Simulation summary

crystal; space group; system; method; remark; result; observed
Ga2Te3; I41md; on the lattice of Al2Te3; PBEsol; -; m_h* (harmonic average over directions) 0.288 m0; unstrained Ga2Te3 (α, cubic, F-43m): hole mass = 0.23 m_e
Ag3Mn3VS8 (silver manganese vanadium sulfide); R-3m; biaxially strained by +1.5% in the (0001) plane; PBEsol; -; atomic volume 17.2 Å3/atom; -
C31H19N3; Cc; -; PET-OMAD-S+D3(BJ) (machine-learned potential); doubtful: the cell isn't fully relaxed; atomic volume 9.7 Å3/atom; volume = 10.31 Å³/atom (102 K, diffraction)
Cd4ScAlO7 (cadmium scandium aluminum oxide); P6_3/mmc; in the Zn4ScAlO7 lattice; r2SCAN; -; "⟨d_NN⟩ 1.932 Å; mean distance between the cadmium site and the 4 closest atoms 2.020 Å"; -
ErLuNi2Ga4; Amm2; -; MACE-MPA-0 (machine-learned potential); -; atomic volume 16.7 Å3/atom; -
Zn6SSe2Te3; Amm2; -; LDA; doubtful: it includes the strain energy of another functional's geometry; formation enthalpy -0.54 eV per atom; -
magnesium telluride (MgTe); P6_3/mmc; at a pressure of 4 GPa; HSE12; -; theoretical band gap 1.58 eV; MgTe (zincblende, F-43m) at ambient pressure: band gap = 3.4 eV (direct, low temperature)
CuAgIrBr6 (copper silver iridium bromide); R3; -; HSE06+D3(BJ); -; theoretical band gap 0.00 eV; -
Cs2KRhF6 (cesium potassium rhodium fluoride); Fm-3m; -; PBEsol+DMFT; -; "largest lasting magnetic moment of any d shell in the paramagnetic regime 0.021 Bohr magnetons; instantaneous d-shell moment (maximum over sites) 0.791 Bohr magnetons"; -
CaCu2O3 (calcium copper oxide); Cmmm; -; MACE-MPA-0 (machine-learned potential); -; B_0 102 GPa; -
In6GaN7 (indium gallium nitride); R3; -1.2% uniaxial deformation along [1-100]; HSE06; -; theoretical band gap 0.72 eV; -
ordered MgS0.25Se0.25Te0.5; P-4m2; -; HSE06; -; theoretical band gap 2.69 eV; -